Computed values

formula & symmetry & system & method & heat of formation [eV/atom] & observed \\
\hline
MgNiW4N8 & P2/m & - & r²SCAN & -0.42 & - \\
MnBe2P2 & P42/nmc & - & r²SCAN & -0.39 & - \\
Sr7CuIr16O48 & C2 & - & r²SCAN & -1.30 & - \\
MgSc7In8Te16 & C2/m & - & r²SCAN & -0.96 & - \\
Ni4As3P2 & P-6m2 & - & r²SCAN & -0.29 & - \\
Na2ZrO3 & Fddd & - & r²SCAN & -2.81 & Na2ZrO3 (C2/c): formation enthalpy = -1686 kJ/mol (powder, 298.15 K, hydrofluoric-acid solution calorimetry) \\
La8Sn3BiON2F & P2_1 & - & r²SCAN & -1.66 & - \\
KSc(C2O4)2·4H2O & I4_1/a & - & r²SCAN & -1.47 & - \\
HgZn4S5 & I-4 & - & r²SCAN & -0.82 & - \\
Ag2Mg3Cd2I12 & P2/m & - & HSE & -0.87 & - \\
Na8GdGa5Ge6O24(BH4)2 & P-4 & - & r²SCAN & -1.71 & - \\
Y2BeAl2O7 & P-42_1m & - & r²SCAN & -3.44 & - \\
CrMoO6 & P2_1/m & - & r2SCAN+U+rVV10 & -1.62 & - \\
Ni2Cu2Zn3Ge & Pn-3m & - & r2SCAN+rVV10 & -0.14 & - \\
ScAl3N4 & I-42m & - & r²SCAN & -1.59 & - \\
PbTiO4 & Cmmm & - & r2SCAN+rVV10 & -2.15 & - \\
La2Th2UO10 & R-3m & - & r²SCAN & -3.88 & - \\
Sc3AlO6 & Ia-3 & - & HSE & -3.53 & - \\
Ba2Nd2Mg2H & I-4 & - & r2SCAN+rVV10 & -0.15 & - \\
Na2CuAs & Cmcm & - & r2SCAN+rVV10 & -0.45 & - \\
AlHf8Ge14O44(AsO4) & P1 & no spin & r²SCAN & -2.45 & - \\
Sc8InSe6S6 & P-3m1 & - & r²SCAN & -1.91 & - \\
GeSi7 & R-3m & - & HSE & 0.01 & - \\
Cr2TiO8 & P-3m1 & - & r2SCAN+U+rVV10 & -1.99 & - \\